Simulation summary

crystal & space group & functional & average volume per atom [Å³ per atom] & experimental value \\
\hline
PtI$_{4}$ & Pbca, No. 61 & rev-vdW-DF2 & 35.4 & volume = 34.80 Å³/atom (diffraction) \\
Ir & Fm$\bar{3}$m, No. 225 & DFT-PBEsol & 14.1 & - \\